First-principles data

When Sc2Ta2AlC2Cl (space group P63/mmc) is calculated with r²SCAN, the calculated band gap is 0.00 eV.
We ran HSE on InTi2(PO4)3 (space group R-3c) and found that its magnetic moment is 0.00 μB per atom.
We ran r2SCAN+rVV10 on TiRaO₃ (space group Pm3̄m) and found that its volume is 13.2 Å³ per atom.
When Sn₆Ca₃SrGe₂P₈ (space group R3̄m) is calculated with r²SCAN, the bulk modulus is 50 GPa.
Experimentally, Sn2Rb2O3 (R-3m) has a volume of 23.07 Å³/atom (diffraction). When Sn₂Rb₂O₃ (space group R3̄m) is calculated with HSE, the volume is 23.7 Å³ per atom.
We ran r2SCAN+rVV10 on the (112) face of tetragonal PtS and found that its surface energy is 1.35 J/m².
In the lab, VSmO3 (Pm-3m) shows a volume of 11.77 Å³/atom (diffraction). We ran r2SCAN+U on orthorhombic VSmO₃ and found that its volume is 11.7 Å³ per atom.
When BeBaH₂F₂ (space group Pnma) is calculated with r²SCAN, the magnetic moment is 0.00 μB per atom.
When the (101) face of InCuBa₂S₄ (space group I4̄) is calculated with r²SCAN (remark: perhaps lowered by a distortion), the surface energy is 0.40 J/m².
We ran r²SCAN on interstitial H in Nb2Ru5SiB2 (space group P4/mbm) and found that its binding energy of one added H atom is -0.29 eV, its volume that one added H atom takes up is 2.7 Å³ and its change of the cell's net moment with one H atom added is 0.00 μB.
We ran r²SCAN on Sn₂TlMg₂As₅ (space group C2) and found that its volume is 28.3 Å³ per atom.
We ran r²SCAN on CdP₂H (space group P2₁/c) and found that its electronic permittivity by r2SCAN is 7.87.
We ran r²SCAN on ZnCuKTe₂ (space group I4̄m2) and found that its calculated band gap is 1.29 eV.
When NiCo (space group R3̄m) is calculated with r²SCAN, the density is 9.22 g/cm³, the energy above competing phases is 40 meV/atom, the cohesive energy is 4.67 eV/atom and the states at Fermi level is 1.00 per eV per atom.
When Ca25NiS24 (space group Immm) is calculated with r²SCAN, the magnetic moment is 0.00 μB per atom.
We ran r²SCAN on Ca₃Ge₄ (space group Immm) and found that its surface energy of the lowest termination of the easiest face is 0.33 J/m² and its work function of the lowest termination of the easiest face is 2.00 eV.
We ran r2SCAN+rVV10 on BaAgCuGeS4 (space group I-4) and found that its formation energy is -0.94 eV per atom.
We ran r²SCAN on BeOsSi (space group Fdd2) and found that its magnetic moment is 0.00 μB per atom.
When VAlSi₇O₁₈ (space group P1) is calculated with G₀W₀@r2SCAN, before the exciton, the calculated band gap by G0W0, before the exciton is 6.75 eV.
We ran a learned potential (on structures that it relaxed and DFT didn't) on CuVO3 (space group R3c) (ion: O, by: vacancy, directions: 3) and found that its migration barrier for O by vacancies in all three directions, by a learned potential is 0.32 eV.
We ran r²SCAN on Ca₁₀As₂S₇ (space group C2/m) and found that its volume is 24.6 Å³ per atom.
We ran HSE06+D3 on Bi2O(SeO3)(SeO4) (space group P-1) and found that its calculated least direct gap is 4.53 eV, its calculated band gap with spin-orbit coupling is 4.07 eV, its density is 6.63 g/cm³ and its energy above competing phases is 25 meV/atom.
We ran r²SCAN on Ga₂Au₃Ag₃Cu (space group P6̄2m) and found that its shear modulus is 31 GPa and its Young's modulus is 86 GPa.
When AcLa₂₇As₂₆ (space group Pm3̄m) (no spin) is calculated with r2SCAN+rVV10, the density is 6.96 g/cm³, the cohesive energy is 5.09 eV/atom and the states at Fermi level is 0.48 per eV per atom.